PbSnI4 [P21/m], temperature: 300, doping: 20
functional: r2SCAN
transport effective mass of electrons for n = 10²⁰ cm⁻³ at 300 K: 0.29 m_0
n-type Fermi surface complexity factor Nv*K* at 10²⁰ cm⁻³ and 300 K: 18.2
power factor S²σ at optimal electron doping at 300 K for a relaxation time of 10 fs: 39.5 μW/(cm K²)
n-type PF_max (best axis, 300 K, τ = 10 fs): 117.4 μW/(cm K²)
peak σS² along the most favorable axis relative to σS² along the least favorable axis at equal n-type doping (300 K): 1000
hole conductivity effective mass m*c (p = 10²⁰ cm⁻³, T = 300 K): 0.49 m_0

NaCu2S2 [P-3m1]
functional: r2SCAN+rVV10
mean atomic volume: 16.7 Å3/atom

Pt3C2O2 [P-31m]
functional: r2SCAN+rVV10
smallest unscreened plasma frequency for any polarisation direction: 0.11 eV
maximum plasma frequency over all directions: 6.23 eV
Fermi velocity (RMS average): 7.94 10⁵ m/s
product of bulk resistivity and electron mean free path: 15.3 10⁻¹⁶ Ω m²
resistivity–mean free path product along the most favorable axis: 10.2 10⁻¹⁶ Ω m²
current spin polarisation (positive for majority spin): 0.0 %

RbLiTeO3 [R3m]
functional: HSE06
calculated Eg (direct): 3.95 eV

rock salt NbC
functional: PBEsol, at 300 K with vibrations
vibrationally corrected PBEsol equilibrium volume at 300 K: 11.11 Å3/atom
lab value: volume 11.16 Å³/atom (diffraction)

Li2Sb [P-62c]
functional: r2SCAN
mean atomic volume: 19.8 Å3/atom
lab value: volume 19.83 Å³/atom (diffraction)

TlHS [Pmc21]
functional: vdW-DF-cx
mean atomic volume: 20.0 Å3/atom

Ta2NiH [I4/mcm]
functional: r2SCAN
magnetic moment per atom: 0.00 Bohr magnetons per atom

Sc4BI5 [C2/m]
functional: r2SCAN+rVV10
magnetic moment per atom: 0.03 Bohr magnetons per atom

Li2CaTiO4 [Pnma]
functional: the static χ⁽²⁾, static, by perturbation theory
maximum static SHG coefficient for parallel polarizations: 0.00 pm/V
powder-averaged static SHG coefficient: 0.00 pm/V

CuTh2Te6 [P21/m]
functional: r2SCAN+rVV10
current spin polarisation (positive for majority spin): 0.0 %
Fermi velocity (RMS average): 12.63 10⁵ m/s
smallest unscreened plasma frequency for any polarisation direction: 0.26 eV
product of bulk resistivity and electron mean free path: 43.9 10⁻¹⁶ Ω m²
resistivity–mean free path product along the most favorable axis: 14.7 10⁻¹⁶ Ω m²
maximum Drude plasma frequency: 6.51 eV

MgHg2ZnS4 [P-4m2]
functional: r2SCAN
theoretical density: 5.49 g/cc
energy above the convex hull of competing phases: 38 meV atom⁻¹
E_coh: 2.74 eV atom⁻¹